Simulation summary

Crystal, Space group, Case, Method, Remark, Result, measured
B20 nickel monosilicide, -, +1.2% biaxial strain in the (001) plane, CHGNet 0.3.0 (machine-learned potential), -, E_strain 1.196 meV atom⁻¹; average in-plane stress (tensile positive) 1.124 GPa, -
B1 lithium chloride, -, +1.6% biaxial strain in the (110) plane, DFT-PBEsol, -, min. optical phonon freq. at Γ (imag. as negative) 173.2 1/cm; average high-frequency dielectric constant 3.050; polarization-averaged long-wavelength refractive index 1.746, "unstrained LiCl (Fm-3m): refractive index = 1.662 (at 589.3 nm, immersion method); unstrained LiCl (NaCl structure, Fm-3m): electronic permittivity = 2.75 (290 K)"
Tl, P63/mmc, -, DFT-PBEsol, -, cell volume per atom 28.6 Å³ per atom, "volume = 28.04 Å³/atom (5 K, diffraction)"
YGaAl2N4, P3m1, on the lattice of ScGaAl2N4, GW (G0W0 from PBE), -, calculated bandgap energy 2.91 eV, -
Mo4SSe7, P3m1, -, GFN1-xTB (tight binding), doubtful: it relaxed to a cell whose proportions differ from the given one's by over 8%, cell volume per atom 20.0 Å³ per atom, -
WCrN2, P3m1, -, SCAN, -, net magnetization 0.49 μB/atom, -
HgPSe3, C2/m, -, vdW-DF-cx, -, enthalpy of formation -0.16 eV atom⁻¹, -
SrRuO3, I4/mcm, -, DFT-PBE, -, mean density of states in a window of roughly ±0.2 eV centred on E_F 0.518 states/eV per atom; near-E_F spin polarization -20.84 %; largest on-site spin moment 1.054 μ_B, "SrRuO3 (perovskite, Pnma): ordered moment = 1.4 μB (for Ru, neutron diffraction)"